At the HSE06+D3(BJ) level, a sheet of bismuth(III) telluride shows an IP of 5.74 eV.
According to HSE06, dicesium trisulfide (Cmc2$_1$) has a computed E$_g$ (direct) of 2.468 eV.
At the optB86b-vdW level, a sheet of Bi$_2$As$_2$SeTe$_5$ (at the lattice parameters of Bi$_2$Sb$_2$SeTe$_5$) (remark: doubtful) shows an electron affinity (EA) of 4.75 eV.
At the PBEsol level, a sheet of Zr$_3$Cl$_4$F$_2$ (uniaxially strained in-plane by +0.75%, normal to a shortest lattice vector) shows an IP of 4.04 eV.
According to PBEsol, TiWO5 (Pm) has a shortest center-to-vertex distance in the W coordination polyhedron of 1.776 Å and a longest W–neighbour distance in the first coordination sphere of 2.120 Å.
At the TPSS level, SbAl$_2$PAs$_2$ (Cm) (remark: doubtful: it includes the strain energy of another functional's geometry) shows a ΔH$_f$ of -0.17 eV per atom.
At the PBEsol level, Sn$_4$As$_3$ (R-3m) (+3.6% axial strain in the [1-100] direction) shows a volume of 25.0 Å3/atom. Experimentally, unstrained Sn4As3 (R-3m) has a volume of 24.76 Å³/atom (diffraction).
According to PBEsol, Y3Sc3InN7 (R3m) (-0.75% biaxial strain in the (0001) plane) has a volume of 12.6 Å3/atom.
At the HSE06 level, a sheet of nickel(II) iodide shows an IP of 6.40 eV.
According to HSE06, phosphorus triiodide (R-3) (-0.5% axial strain in the [1-100] direction) has a computed band gap of 2.67 eV.
According to PBE, Ba$_2$YCu$_5$S$_6$ (C2/m) ((100) in-plane biaxial strain of +0.75%) has a longest Y–neighbour distance in the first coordination sphere of 2.779 Å and an ε$_⊥$ (normal to the (100) plane) of -0.682 %.
According to PBE+D3(BJ), Ga$_4$TeSe$_2$S (P3m1) has an a-axis lattice constant of 3.813 Å, a lattice parameter c of 15.90 Å, a ρ of 4.949 g/cm³ and an average nearest-neighbor distance ⟨d$_{NN}$⟩ of 2.467 Å.